Simulation summary

DFT (r2SCAN) predicts that rhombohedral bismuth ferrite (under biaxial strain of -1% in the (0001) plane) has a volume of 12.3 Å³/atom. Experimentally, unstrained BiFeO3 (R3c) has a volume of 12.46 Å³/atom (298 K, diffraction).

MACE-MPA-0 (machine-learned potential) predicts that ordered In0.25Ga0.5Al0.25Sb0.75As0.25 (P1, #1) has a volume of 29.7 Å³/atom.